First-principles data

Compound & Space group & System & Method & Remark & Result & observed \\
\hline
LiCaTl₂ & F4̄3m, cubic & - & PBEsol & - & average volume per atom 24.8 Å³ per atom & - \\
InBSbAs & R3m, rhombohedral & - & PBE & - & ρ 6.135 g/cm3; mean nearest-neighbor separation 2.321 Å; cell parameter a 3.343 Å; lattice parameter c 27.04 Å; mean B-site bond distance (CN = 4) 2.115 Å & - \\
Li2AgP & P63/mmc & at 1.5 GPa & PBE & - & N(E) within ~0.2 eV of E_F 0.072 states/eV per atom & - \\
TaTi₂VSi₄ & Pmmm, orthorhombic & -3.6% (001) biaxial strain & r2SCAN & - & N(E) within ~0.2 eV of E_F 0.511 states/eV per atom & - \\
MnHgSe₂ & Cm, monoclinic & +1% uniaxial deformation along [001] & PBE & - & average volume per atom 27.7 Å³ per atom & - \\
WTeO6 & P4cc & - & r2SCAN & - & electron effective mass 0.33 mₑ & - \\
red copper oxide & Pn3̄m, cubic & - & MS2 & - & electron effective mass 0.97 mₑ & electron mass 0.99 m_e (cuprite, polaron mass, uncorrected) \\
rock salt caesium chloride & - & - & LDA & without LO-TO splitting & highest Γ-point phonon frequency 121 cm-1 & CsCl (Pm-3m): highest zone-centre phonon 101 cm⁻¹ (film, far-infrared transmission) \\
SbS & P63/mmc & - & LDA & - & average volume per atom 21.2 Å³ per atom & - \\
dibismuth tritelluride & R3̄m, rhombohedral & +0.5% (0001) biaxial strain & CHGNet 0.3.0+D3(BJ) (machine-learned potential) & - & total energy per atom referenced to zero strain 0.125 meV per atom; average in-plane normal stress (+ tensile, − compressive) 0.116 GPa & - \\
Fe₄Ni & R3̄m, rhombohedral & - & BLYP & - & N(E) within ~0.2 eV of E_F 0.991 states/eV per atom; degree of spin polarisation around E_F -66.86 %; maximum spin magnetic moment on a single atom 2.608 μB & - \\
CaPtZnGa & R3m, rhombohedral & - & PBE & - & average volume per atom 21.2 Å³ per atom & - \\